Simulation summary

Al₂NP (space group P3m1, no. 156)
functional: SevenNet-l3i5 (machine-learned potential)
mean atomic volume: 15 Å3/atom

CdO₆Si₂Zn (space group R3, no. 146), +3% uniaxial strain along [1-100]
functional: PBEsol
strain energy: 7.508 meV atom⁻¹
σ_uniaxial (tensile > 0): 8.431 GPa

FeCl3 (space group Pm-3m), at 8 GPa
functional: PBEsol
largest atomic spin magnetic moment: 3.393 μB
measured: FeCl3 (R-3) at ambient pressure: ordered moment = 4.3 μB (for Fe, 4.2 K, neutron diffraction)

Ba₂O₆TiZr (space group P4/mmm, no. 123), +2% uniaxial strain along [001]
functional: PBEsol
remark: doubtful
hole effective mass (harmonic mean over directions): 1.379 m_e